Computed values

r²SCAN predicts that the (112̄0) alpha-germanium monotelluride surface in R3m (t_film = 4.2 Å) has a theoretical VBM–CBM gap of 0.68 eV. Experiment gives bulk GeTe (distorted rock salt, R3m) a band gap of 0.6 eV.
PBEsol gives the (112̄0) facet of CoAl (cobalt aluminide) in R3̄m (t_film = 6.8 Å) a theoretical VBM–CBM gap of 0.00 eV. In experiments on bulk CoAl (Pm-3m), the band gap is 0 eV (metallic, no gap).
PBE gives the (10-10) surface of CaNi2Si in P63/mmc (3.4 Å film) a theoretical VBM–CBM gap of 0.00 eV.
HSE06 gives AlIn₂GaPAs₃ in Pm a theoretical VBM–CBM gap of 1.38 eV.
PBE0@PBE gives GaS (gallium(II) sulfide) in R3m a theoretical VBM–CBM gap of 2.86 eV. When GaS (3-layer polytype, R3m) is measured, the band gap is 2.53 eV (nanostructure, optical).
HSE06@PBE gives HgZn2S2Se in Imm2 a theoretical VBM–CBM gap of 1.56 eV.
PBE gives the (112̄0) SnGe₃ surface in P3m1 (hydrogen-terminated film, 8.4 Å thick) a theoretical VBM–CBM gap of 0.98 eV.
HSE06 gives the (010) brookite titania surface (t_film = 4.6 Å) a theoretical VBM–CBM gap of 5.07 eV. Experimentally, bulk TiO2 (brookite, Pbca) has a band gap of 3.2 eV (direct).
PBEsol gives SnSiO₄ in P4̄2₁m a theoretical VBM–CBM gap of 1.98 eV.
HSE06@PBE gives Mg₄SiGe₃N₈ in P1 a theoretical VBM–CBM gap of 4.54 eV.
HSE06@PBE gives the (110) surface of stishovite (SiO2) in P42/mnm (8.9 Å film) a theoretical VBM–CBM gap of 5.68 eV. Experiment gives bulk SiO2 (P42/mnm) an optical gap of 8.75 eV (single crystal, 290 K, optical absorption threshold).
PBEsol gives the (112̄0) Cd₂SSe surface in P3m1 (t_film = 8.6 Å) a theoretical VBM–CBM gap of 1.66 eV.
PBE0@PBE predicts that GaAlN₂ in P3m1 has a theoretical VBM–CBM gap of 4.87 eV.
HSE06 gives the (112̄0) MgCdZn₂O₄ surface in P3m1 (t_film = 8.4 Å) a theoretical VBM–CBM gap of 2.72 eV.
PBEsol gives the (001) scheelite-type calcium molybdate surface (t_film = 8.5 Å) a theoretical VBM–CBM gap of 3.34 eV. Experiment gives bulk CaMoO4 (tetragonal scheelite, I41/a) a band gap of 4.5 eV (single crystal, optical absorption).
r²SCAN predicts that the (112̄0) CdI2-type palladium ditelluride surface (t_film = 6.1 Å) has a theoretical VBM–CBM gap of 0.00 eV. Experiment gives bulk PdTe2 (C6, P-3m1) a band gap of 0 eV (a metal, no gap).